| Formula | Space group | Theory | Remark | Result | measured |
|---|---|---|---|---|---|
| CuGaGeTe4 | I-4, tetragonal | HSE06 | - | computed least direct gap 1.23 eV; computed band gap with spin-orbit coupling 0.61 eV | - |
| Nd3WO6(BO3) | P63 | HSE06 | 4f levels left out | computed least direct gap 4.99 eV | - |
| ScV2O6 (scandium vanadium oxide) | Cm, monoclinic | r²SCAN+U | - | computed least direct gap 0.70 eV | - |
| MgHfN2 (magnesium hafnium nitride) | I4_1/amd, tetragonal | HSE06 | - | computed least direct gap 1.78 eV | - |
| Y3Ga5O12 (yttrium gallium oxide) | Ia-3d, cubic | HSE06 | - | computed least direct gap 5.35 eV | optical gap 5.5 eV (295 K, absorption onset) |
| Ca2Bi2O5 (calcium bismuth oxide) | P2_1/m, monoclinic | HSEsol | - | computed least direct gap 3.12 eV; computed band gap with spin-orbit coupling 2.95 eV; density 6.44 g/cm³; energy above competing phases 38 meV/atom | Ca2Bi2O5 (P-1): density 6.468 g/cm³ (from XRD lattice parameters) |
| Mg4Ti5OsO16 (magnesium titanium osmium oxide) | P1, triclinic | HSE06 | - | computed least direct gap 2.00 eV | - |
| CuDyOSe | P4/nmm, tetragonal | HSE06 | 4f levels left out | computed least direct gap 2.35 eV; computed band gap with spin-orbit coupling 2.28 eV | - |
| La3InTe6 (lanthanum indium telluride) | Pnnm, orthorhombic | HSE06 | - | computed least direct gap 0.87 eV; computed band gap with spin-orbit coupling 0.63 eV | - |
| CuPt-ordered InGaP2 | R3m | HSE06 | - | computed least direct gap 1.54 eV | band gap 1.85 eV (CuPt-ordered, 298 K, ordered alloy, smallest gap observed) |
| HfO6Si2 | C2/c, monoclinic | HSE06 | - | computed least direct gap 7.60 eV | - |
| B2O6SnZn | R-3, rhombohedral | HSE06 | - | computed least direct gap 5.54 eV; computed band gap with spin-orbit coupling 5.14 eV | - |